SevenNet-l3i5 (machine-learned potential) gives Cr2PI (Pmn21) (-1% uniaxial strain along [001]) a mean atomic volume of 18.8 Å^3/atom.
PBE+D3 predicts that trigonal Se (biaxially strained by +2.4% in the (11-20) plane) has a mean atomic volume of 26.2 Å^3/atom. As measured, unstrained Se (P3121) has a volume of 26.10 Å³/atom (diffraction).
LDA predicts that tetragonal AuI (P42/ncm, No. 138) has a mean atomic volume of 29.4 Å^3/atom. Experiment gives it a volume of 32.48 Å³/atom (diffraction).
PBEsol gives rhombohedral ordered Hf0.75Ti0.25N (R-3m, No. 166) a mean atomic volume of 10.9 Å^3/atom.
MACE-MPA-0 (machine-learned potential) predicts that monoclinic HfO2 (P21/c, No. 14) has a mean atomic volume of 11.8 Å^3/atom. In the lab, HfO2 (P21/c) shows a volume of 11.53 Å³/atom (diffraction).
PBE predicts that rutile WO2 has a mean atomic volume of 11.3 Å^3/atom. Measurements on WO2 (P21/c) find a volume of 11.09 Å³/atom (diffraction).
PBE gives delta′-NbN (P63/mmc, No. 194) a mean atomic volume of 10.7 Å^3/atom. In experiments on it, the volume is 10.55 Å³/atom (diffraction).
PBE predicts that hexagonal HfTaNb2C4 (P-6m2, No. 187) (-1.5% uniaxial deformation along [0001]) has a mean atomic volume of 13.4 Å^3/atom.
GFN1-xTB (tight binding) predicts that rhombohedral Co3NiSi4 (R3, No. 146) (-1.5% uniaxial deformation along [1-100]) has a mean atomic volume of 11.6 Å^3/atom.
PBE predicts that hexagonal NaHgP (P63mc, No. 186) has a mean atomic volume of 25.6 Å^3/atom.
PET-MAD-S 1.6 (machine-learned potential) predicts that monoclinic Cu2CdSnO4 (C2/m, No. 12) (biaxially strained by -1% in the (001) plane) has a mean atomic volume of 13.8 Å^3/atom.
r²SCAN predicts that rhombohedral PbZnSe2 (R-3m, No. 166) (pressurized to 1 GPa) has a mean atomic volume of 23.4 Å^3/atom.
PBEsol gives orthorhombic EuH2 (Pnma, No. 62) (biaxially strained by -0.75% in the (001) plane) a mean atomic volume of 12.3 Å^3/atom. Experimentally, unstrained EuH2 (Pnma) has a volume of 14.20 Å³/atom (diffraction).
rVV10 gives hexagonal InBN2 (P-6m2, No. 187) a mean atomic volume of 15.6 Å^3/atom.
PET-MAD-S 1.6 (machine-learned potential) predicts that trigonal ordered Ga0.625Al0.375N (P3m1, No. 156) has a mean atomic volume of 11.0 Å^3/atom.
PBE predicts that monoclinic HfNb2N3 (P2/m, No. 10) (pressurized to 10 GPa) has a mean atomic volume of 10.7 Å^3/atom.
optB88-vdW gives hexagonal SnMoSe4 (P-6m2, No. 187) a mean atomic volume of 24.0 Å^3/atom.
PBE gives monoclinic ordered Ge1.5Si1.5N4 (Pm, No. 6) (biaxially strained by -0.8% in the (001) plane) a mean atomic volume of 11.5 Å^3/atom.
PET-OMAD-S (machine-learned potential) predicts that SrTiSi2 (Pmc21) (at 8 GPa) has a mean atomic volume of 18.9 Å^3/atom.
GFN1-xTB (tight binding) predicts that triclinic ordered Ga4Sn0.5Ge0.5O8 (P-1, No. 2) (biaxially strained by -2% in the (010) plane) has a mean atomic volume of 11.4 Å^3/atom.
PBEsol predicts that tetragonal FePtNi6 (P4/mmm, No. 123) has a mean atomic volume of 11.2 Å^3/atom.
PBEsol gives hexagonal WC2 (P6222, No. 180) a mean atomic volume of 8.7 Å^3/atom.
CHGNet 0.3.0 (machine-learned potential) gives wurtzite LiF a mean atomic volume of 10.6 Å^3/atom. As measured, LiF (Fm-3m) has a volume of 8.17 Å³/atom (diffraction).
PBEsol predicts that monoclinic Ni3Sn4 (C2/m, No. 12) (biaxially strained by -3% in the (100) plane) has a mean atomic volume of 17.0 Å^3/atom. Measurements on unstrained Ni3Sn4 (C2/m) find a volume of 17.86 Å³/atom (diffraction).